Within PBE, CoPrP₄ (Pbam, No. 55) (remark: 4f levels left out) is found to have a calculated gap between filled and empty bands at the mesh's k-points, which can be wider than the band gap (0 if under 0.1 eV) of 0.00 eV.
MgBaS₂ (R3̄m, No. 166) was studied in PW91, where its volume equals 24.9 Å³ per atom.
Within PBEsol, Zr₂TiHfO₈ (I4̄2m, No. 121) is found to have a volume of 10.8 Å³ per atom.
Al₃Ga₃N₅P (P3m1, No. 156) (-0.5% uniaxial strain along [1-100]) was studied in PET-MAD-S 1.6 (machine-learned potential), where its energy relative to the unstrained cell equals 0.203 meV/atom and its uniaxial stress, positive in tension equals -1.096 GPa.
Within TPSS, antiperovskite La3InN (Pm-3m) is found to have a density of states within about 0.2 eV of the Fermi level of 0.507 states/eV per atom.
Ga4TeSeS2 (Pm) was studied in LDA, where its volume equals 24.6 Å³ per atom.
Within GW (G0W0@PBE), Mg₃HgS₂Se₂ (P3m1, No. 156) is found to have a calculated band gap of 1.95 eV.
B₄N₃P (Cm, No. 8) (+1.2% shear strain between [010] and [100]) was studied in GFN1-xTB (tight binding), where its calculated band gap equals 3.45 eV.
rock-salt SiC (Fm-3m) (+2.4% uniaxial strain along [111]) was studied in GFN1-xTB (tight binding), where its lowest optical phonon at the zone centre (negative if imaginary) equals 242.6 cm⁻¹.
Within r²SCAN+rVV10, magnesium chromite (Fd3̄m, No. 227) (at 5 GPa) is found to have a volume of 10.1 Å³ per atom. Experiment gives MgCr2O4 (Fd-3m) at ambient pressure a volume of 10.33 Å³/atom (diffraction).
Within LDA+SOC, ZnCl2 (R-3m) is found to have a calculated band gap of 3.86 eV.
Cd3SeTe2 (P-3m1) was studied in PET-MAD-S 1.6 (machine-learned potential), where its volume equals 26.4 Å³ per atom.
ThCr2Si2-type Pd₂BaAs₂ (I4/mmm, No. 139) was studied in PBEsol, where its formation energy equals -0.76 eV per atom.
Within rev-vdW-DF2, Au₄N₃Br₂Cl (C2, No. 5) (+3% uniaxial strain along [100]) is found to have a calculated band gap of 0.00 eV.
ordered W₀.₅Mo₀.₅N (P3m1, No. 156) (P3m1 order with 12% unlike pairs) was studied in LDA, where its calculated band gap equals 0.00 eV.
Within PBEsol, TiNbO₄ (P4/mmm, No. 123) (+1.6% uniaxial strain along [001]) is found to have a mean transverse strain of -0.285 %.
PbSc₂La₂Si (I4mm, No. 107) was studied in PET-OMAD-S (machine-learned potential) (remark: without LO-TO splitting), where its highest zone-center phonon frequency equals 244 cm⁻¹.
ordered NiGe₀.₅Si₀.₅ (P2₁/m, No. 11) was studied in PET-OMat-S (machine-learned potential), where its volume equals 12.9 Å³ per atom.
ZrTi3Si8 (C222) (+1.5% biaxial strain in the (001) plane) was studied in LAK, where its density of states within about 0.4 eV of the Fermi level equals 0.332 states/eV per atom.
CoRh (Pm3̄m, No. 221) was studied in PBE (remark: doubtful), where its density of states within about 0.2 eV of the Fermi level equals 1.454 states/eV per atom.
HfTiN2 (P-6m2) was studied in SCAN, where its density of states within about 0.2 eV of the Fermi level equals 0.269 states/eV per atom.
AgLi₂Cl₃ (Immm, No. 71) (+2.4% biaxial strain in the (100) plane) was studied in r²SCAN+D3(BJ) (remark: doubtful), where its hole mass (harmonic mean over directions) equals 1.323 m_e.
Within PET-OMat-S (machine-learned potential), AuAgSr₂P₂ (P6̄m2, No. 187) (remark: without LO-TO splitting) is found to have a highest zone-center phonon frequency of 231 cm⁻¹.
Mg2Al2O5 (P-1) was studied in PBE, where its density equals 3.014 g/cm³, its mean distance to the nearest neighbour equals 1.812 Å, its lattice constant a equals 3.006 Å, its lattice constant b equals 7.165 Å, its lattice constant c equals 9.720 Å and its mean distance from the Al site to its 3 nearest neighbours equals 1.783 Å.
Na₃BrI₂ (P3̄m1, No. 164) was studied in MACE-MPA-0 (machine-learned potential), where its formation energy equals -1.49 eV per atom.
Within PBE+D3(BJ), InGaSeTe (R3m) is found to have a formation energy of -0.33 eV per atom.
SnPd (R3̄m, No. 166) was studied in TPSS, where its calculated band gap equals 0.00 eV. When SnPd (B31, Pnma) is measured, the band gap is 0 eV (a metal, no gap).
NiCo₄Hf₅ (P4/mmm, No. 123) (+2% biaxial strain in the (001) plane) was studied in LDA, where its density of states within about 0.2 eV of the Fermi level equals 0.996 states/eV per atom and its largest spin moment on one atom equals 0.000 μB.
Au₃CsS₂ (P3̄m1, No. 164) was studied in r2SCAN, where its hole mass (harmonic mean over directions) equals 0.592 m_e.
Within PBE, Si3Ge2Sn (Imm2) (+1% biaxial strain in the (001) plane) is found to have a longest distance from Sn to its first shell of neighbours of 2.624 Å and a strain normal to the (001) plane of -0.766 %.
Within PBEsol, phenacite-type germanium nitride is found to have a shear modulus (Hill average) of 80.03 GPa, a Young's modulus (Hill average) of 210.2 GPa, an elastic constant C11 of 297.0 GPa, an elastic constant C12 of 157.6 GPa and an elastic constant C13 of 93.48 GPa. Experiment gives Ge3N4 (γ, spinel, Fd-3m) a shear modulus of 141 GPa (nanoindentation).
Within PBE, BaZn2 (Imma) (-1% biaxial strain in the (001) plane) is found to have a lattice constant a of 4.512 Å, a lattice constant b of 7.689 Å, a lattice constant c of 9.890 Å, a density of 5.190 g/cm³, a mean distance to the nearest neighbour of 2.881 Å and a shortest distance from Ba to its first shell of neighbours of 3.547 Å.